InVO4 (indium vanadate) (space group Cmcm, orthorhombic) was studied in MACE-MPA-0 (machine-learned potential), where its bulk modulus equals 73 GPa. As measured, it has a bulk modulus of 69 GPa (CrVO4-type). Ag2 Ru1 Sc3 (space group P4/mmm, tetragonal) was studied in r²SCAN, where its density of states within about 0.4 eV of the Fermi level equals 0.642 states/eV per atom. the Mn2 Zn5 (110) surface (space group C2/c, monoclinic) (8.6 Å film) was studied in r²SCAN (remark: not the ground state), where its mean distance to the nearest neighbour equals 2.613 Å, its distance between the film's outermost nuclei equals 8.116 Å and its shortest distance between two atoms equals 2.573 Å. Within SOGGA, zircon-type dysprosium arsenate is found to have a net moment of 0.83 μB/atom. Within SG4, the (010) surface of Pd3Ge (space group Pnma) (11.6 Å film) is found to have a density of states within about 0.2 eV of the Fermi level of 0.484 states/eV per atom. Bi3 Ga2 In1 (space group P2/m, monoclinic) was studied in PBEsol, where its volume equals 26.2 Å³/atom. Within PBEsol, Sr6AlSb2 (space group P-62m) is found to have an energy of formation of -0.62 eV/atom. Within PBEsol, the Cu5 Pd6 V1 (010) surface (space group Cmmm, orthorhombic) (5.8 Å film) is found to have a work function of 4.80 eV. Ag1 Al4 Mg2 Pd3 (space group P1, triclinic) was studied in r²SCAN, where its density of states within about 0.4 eV of the Fermi level equals 0.309 states/eV per atom and its energy of mixing from MgAg2Al2 and MgPd2Al2 in the C2/m structure equals -8.778 meV/atom. The (101) surface of Pt4Pd5Ge4 (space group I4/m) (11.1 Å film) was studied in r²SCAN, where its density of states within about 0.2 eV of the Fermi level equals 0.386 states/eV per atom. Within PBEsol, Cd1 Mg1 S6 Zn4 (space group Cm, monoclinic) is found to have a hole mass (harmonic mean over directions) of 0.465 m_e, a shear modulus (Hill average) of 26.74 GPa, a Young's modulus (Hill average) of 71.35 GPa, a highest zone-centre vibration of the computed cell of 345.1 cm⁻¹, an energy of mixing from MgZn2S3 and CdZn2S3 in the Cmc21 structure of 0.330 meV/atom and a Poisson's ratio (Hill average) of 0.334. Fe1 Ru5 Si3 Ti3 (space group Imm2, orthorhombic) was studied in rev-vdW-DF2, where its energy of formation equals -0.82 eV/atom. Within rSCAN, a neutral Co vacancy in CoPdSi4 (space group R-3m) (24-atom cell, from the pure elements) (remark: doubtful: it includes the strain energy of another functional's geometry) is found to have a defect formation energy of 2.86 eV. Sc2Se3 (scandium(III) selenide) (space group Fddd, orthorhombic) was studied in HSE06, where its density equals 4.480 g/cm³, its mean distance to the nearest neighbour equals 2.685 Å, its lattice constant a equals 7.727 Å, its lattice constant b equals 10.88 Å, its lattice constant c equals 23.06 Å and its mean distance from Se to its 4 nearest neighbours equals 2.704 Å. In the lab, it shows a density of 4.55 g/cm³ (Sc2S3 type, orthorhombic, 298 K) and a = 7.668, b = 10.846 Å (diffraction cell quoted from ICSD 651804, on the paper's own axes). Pt4AuCu (space group P4/mmm) was studied in PET-OMat-S (machine-learned potential) (remark: without LO-TO splitting), where its top optical phonon equals 215 cm-1. Within HSE06, the (001) surface of ZrIr2Si (space group Cmcm) (3.4 Å film) is found to have a work function of 3.96 eV. The (11-20) surface of La3ZnN (space group R-3c) (10.6 Å film) was studied in HSE06, where its work function equals 2.15 eV. Within PBEsol, the neutral Pt vacancy (site 2 of 5) in Pd1 Pt14 Ru1 (space group P4/mmm, tetragonal) (32-atom cell, from the pure elements) is found to have a defect formation energy of 1.23 eV. Nb on the Ag site in chalcopyrite silver gallium sulfide (1 in 8) was studied in LDA (remark: doubtful: it includes the strain energy of another functional's geometry), where its substitution energy equals 1.83 eV. V1 W3 (space group Fm-3m, cubic) was studied in WC, where its calculated band gap equals 0.00 eV. the wurtzite aluminum phosphide (11-20) surface (11.6 Å film) was studied in HSE06@PBE, where its calculated band gap equals 2.64 eV. Measurements on bulk AlP (F-43m) find a band gap of 2.45 eV (300 K, indirect). Hf on the vanadium site in L12 VRh3 (1 in 8) was studied in r²SCAN, where its density of states within about 0.4 eV of the Fermi level equals 0.674 states/eV per atom. Ge3 Si2 Sn3 (space group Pm, monoclinic) was studied in PBEsol, where its density of states within about 0.4 eV of the Fermi level equals 0.081 states/eV per atom. A neutral Ta-on-Ge antisite (site 1 of 2) in Ge2 O8 Sc1 Ta1 (space group I-4, tetragonal) (24-atom cell) was studied in PBEsol, where its net spin moment of the cell equals 1 μB and its largest spin moment on one atom equals 0.181 μB.